Computed values

[GGA-PBEsol] Na2LiAg2AuC6 (C2): calculated band gap = 1.93 eV
[optB86b-vdW] NbSiC (P4/nmm): calculated band gap = 0.00 eV
[CAM-B3LYP+SOC] LaBiSc2O6 (R3): calculated band gap = 6.82 eV
[HSE] gallium arsenide (P42/mnm): calculated band gap = 1.36 eV [experiment: GaAs (cubic, F-43m): band gap = 1.42 eV (direct)]
[HSE03] Ti2Zn2Sn (Cmmm), using the Sc2Zn2Sn cell parameters: calculated band gap = 0.00 eV
[B3LYP] MgZnSeS (P1), -1.2% biaxial strain in the (001) plane: calculated band gap = 3.27 eV
[GGA-PBEsol] HfZrCSe (R3m): calculated band gap = 0.00 eV
[rVV10] Sc2O2Se (P-3m1), -2% uniaxial strain along [0001]: calculated band gap = 1.15 eV
[LDA (VWN)] Ti2VSi2 (P4/mbm), +1% uniaxial strain parallel to [110]: calculated band gap = 0.00 eV
[r2SCAN+rVV10] RhAg5 (P4/mmm): calculated band gap = 0.00 eV
[GGA-PBEsol] Sn7S2Se2Te3 (R-3m), using the Pb7S2Se2Te3 cell parameters: calculated band gap = 0.00 eV
[HSE] MoNiAl2 (Fm-3m): calculated band gap = 0.00 eV
[GGA-PBEsol] CsCaAt3 (P63/mmc): calculated band gap = 2.60 eV
[RS-DDH] Cd2GeTe4 (I-4): calculated band gap = 1.21 eV
[DD-r2SCANH+SOC] GaAl2As3 (C2221): calculated band gap = 2.18 eV
[B1WC] In3GaAs3Sb (R3m): calculated band gap = 0.27 eV
[r²SCAN] Sc3LiIn3Si2 (P-62m): calculated band gap = 0.00 eV
[sX-LDA] GaAl3N4 (P-4m2): calculated band gap = 4.20 eV [experiment: Al0.75Ga0.25N (alloy, wurtzite, P63mc): band gap = 5.25 eV (film, 300 K, deep-UV photoluminescence)]
[HSE] BaPdHgIn (R3m): calculated band gap = 0.00 eV
[LDA+SOC] LiScRhP (F-43m): calculated band gap = 0.82 eV
[GGA-PBEsol] Si7C (I-42m), at p = 10 GPa (remark: doubtful: the gap is so narrow that the bands may be crossed or inverted): calculated band gap = 0.13 eV
[HSE] Cs2HgPbS4 (C2): calculated band gap = 2.09 eV
[DD-r2SCANH+SOC] BeZn4SeTe4 (Imm2): calculated band gap = 2.46 eV
[TASK] AsSe2 (C2/m): calculated band gap = 1.19 eV